DFT results

When Sc2In2GaN5 [Cm] is calculated with PET-OMat-S+D3(BJ) (machine-learned potential) (remark: without LO-TO splitting), the highest-frequency Γ mode without LO–TO splitting is 593 cm⁻¹.
When Zr2TiNiSi4 [Pm] (-3% axial strain in the [010] direction) is calculated with WC, the electronic DOS in a window of about ±0.2 eV centered on the Fermi energy is 0.536 states/eV per atom.
When PtIn2 [Fm-3m] is calculated with MS2, the electronic DOS in a window of about ±0.2 eV centered on the Fermi energy is 0.372 states/eV per atom and the average electron speed at the Fermi level is 11.60 10⁵ m/s.
We ran PET-MAD-S 1.6+D3(BJ) (machine-learned potential) on B7P3Sb4 [R3m] and found that its C44 is 94.34 GPa, its polycrystalline Poisson's ratio ν (Hill average) is 0.189, its empirical-model Hv is 15.81 GPa, its longitudinal wave speed cL in a polycrystal is 7.265 km s⁻¹, its isotropic aggregate VS is 4.501 km s⁻¹ and its elastic Debye temperature θD is 598.5 K.
We ran PBE on SeCrO6 [P4cc] (under an applied pressure of 2.5 GPa) and found that its cell volume per atom is 13.3 A^3/atom.
When Au2CuInSn4 [Pmn21] (under an applied pressure of 0.5 GPa) is calculated with PBE, the electronic DOS in a window of about ±0.4 eV centered on the Fermi energy is 0.412 states/eV per atom.
We ran PBEsol on SnPbZrTiO6 [Imm2] (under biaxial strain of -2.4% in the (001) plane) (remark: doubtful: the cell isn't fully relaxed) and found that its electron effective mass m* is 1.00 m_e.
When NbOsO4 [Cmmm] (+2% uniaxial strain along [100]) is calculated with SCAN, the calculated electronic band gap is 0.00 eV.
When TaSi3C4 [P3m1] is calculated with GFN1-xTB (tight binding) (remark: doubtful: the average over energy may be far from the value at the Fermi level itself, and can even change the other way), the electronic DOS in a window of about ±0.4 eV centered on the Fermi energy is 0.332 states/eV per atom.
When Sr2TiSnO6 [P4/mcc] is calculated with PBE+U (remark: doubtful: it includes the strain energy of another functional's geometry), the energy difference ΔE with respect to the I4/m ordered configuration is 8.802 meV per atom.
We ran PBEsol on Co3NiSiPb [P3m1] (-0.5% uniaxial strain along [0001]) and found that its mean transverse strain ε_trans is 0.126 %.
We ran PBEsol on BiVO4 (bismuth vanadate) [P4/nbm] (+2.4% axial strain in the [100] direction) and found that its E(ε) − E(0) is 2.359 meV per atom and its uniaxial stress (+ tensile, − compressive) is 2.513 GPa.
We ran PBE on PtNi2TeO6 [R3] (-1.6% axial strain in the [11-20] direction) and found that its total magnetic moment per atom is 0.40 μ_B/atom.
When BePd [Pm-3m] (constrained to the BeCo lattice) is calculated with PBEsol, the average distance from each atom to its closest neighbor is 2.231 angstrom and the average of the 8 shortest interatomic distances from the Pd site is 2.231 angstrom.
We ran PBE on ZrTi3Si2Ge2 [Pm] (-0.5% biaxial strain in the (001) plane) and found that its electronic DOS in a window of about ±0.2 eV centered on the Fermi energy is 0.390 states/eV per atom.
When 4H diamond (carbon) [P63/mmc] is calculated with GW (G0W0 from PBE), the calculated smallest valence-to-conduction band gap at the same k-point is 7.029 eV. Measurements on C (diamond, Fd-3m) find a smallest direct gap of 7.12 eV (natural diamond, onset of direct absorption, optical absorption).
We ran PBEsol on TiWO5 [Pmc21] (remark: doubtful) and found that its hole conductivity effective mass (directional harmonic mean) is 1.715 m_e.
We ran PBEsol on B1 cadmium oxide and found that its cell volume per atom is 13.0 A^3/atom. Experiment gives it a volume of 12.95 Å³/atom (diffraction).
We ran SevenNet-l3i5 (machine-learned potential) on In2Sb2PAs3 [Pmm2] and found that its formation energy per atom is -0.04 eV/atom.
We ran PBE+U on Cs2VW3O12 [Cm] and found that its maximum site-projected spin moment is 0.980 μ_B.
We ran PET-OMAD-S (machine-learned potential) on ScAlO3 (scandium aluminate) [R32] (under biaxial strain of +1.5% in the (10-10) plane) and found that its cell volume per atom is 10.2 A^3/atom. Experimentally, unstrained ScAlO3 (Pnma) has a volume of 9.30 Å³/atom (293 K, diffraction).
When rutile (titanium dioxide) is calculated with MACE-MPA-0 (machine-learned potential), the isotropic shear modulus μ (Hill approximation) is 103.6 GPa, the E_VRH is 264.8 GPa, the C11 is 248.1 GPa, the C12 is 166.8 GPa, the C13 is 139.0 GPa and the C33 is 436.9 GPa. When TiO2 (P42/mnm) is measured, the shear modulus is 111 GPa (rutile), the Young's modulus is 282 GPa (rutile, polycrystal, 298 K), the C11 is 273 GPa (rutile, single crystal, 293 K), the C12 is 177 GPa (rutile, 298 K), the C13 is 149.57 GPa (rutile, single crystal, 298 K) and the C33 is 484 GPa (rutile, single crystal, 298 K, adiabatic).
We ran vdW-DF-C09 on fluorite cadmium fluoride [Fm-3m] (-1.5% axial strain in the [110] direction) (remark: doubtful) and found that its hole conductivity effective mass (directional harmonic mean) is 2.696 m_e.
We ran HSE06@PBE on HfPtS4 [P2/m] (-0.8% axial strain in the [001] direction) and found that its calculated electronic band gap is 1.27 eV.
When SnGe3Si2N8 [Pm] ([001], [010] shear strain component = +4.5%) is calculated with HSE06@PBE, the calculated electronic band gap is 3.38 eV.
We ran PBE on V2NbTa2C5 [Cm] and found that its formation energy per atom is -0.55 eV/atom.
We ran mBJ on MgNiO2 [R-3m] (under biaxial strain of +2.4% in the (0001) plane) and found that its calculated electronic band gap is 4.85 eV.
We ran PET-OMat-S (machine-learned potential) on B2 CoFe [Pm-3m] (-1.2% biaxial strain in the (001) plane) and found that its cell volume per atom is 11.4 A^3/atom. Experiment gives unstrained CoFe (Pm-3m) a volume of 11.66 Å³/atom (diffraction).
We ran MACE-MPA-0 (machine-learned potential) on Ca2HfSnO6 [Amm2] and found that its frequency of the lowest Γ-point optical mode (negative values denote imaginary frequencies) is -151.7 cm⁻¹.
We ran PBE on TaSiC2 [P3m1] (+4.5% biaxial strain in the (0001) plane) and found that its a is 3.365 angstrom, its cell parameter along the c axis is 5.401 angstrom, its volumetric mass density is 7.306 g/cm^3, its average distance from each atom to its closest neighbor is 1.993 angstrom, its shortest center-to-vertex distance in the Ta coordination polyhedron is 2.091 angstrom and its longest Ta bond length in the first coordination shell is 2.161 angstrom.
We ran PBE0 on wurtzite GaN [P63mc] and found that its calculated smallest valence-to-conduction band gap at the same k-point is 3.783 eV. Experiment gives it a band gap of 3.45 eV (298 K, direct).
We ran PBEsol on Cd5S3Se2 [R3m] and found that its electron effective mass m* is 0.08 m_e.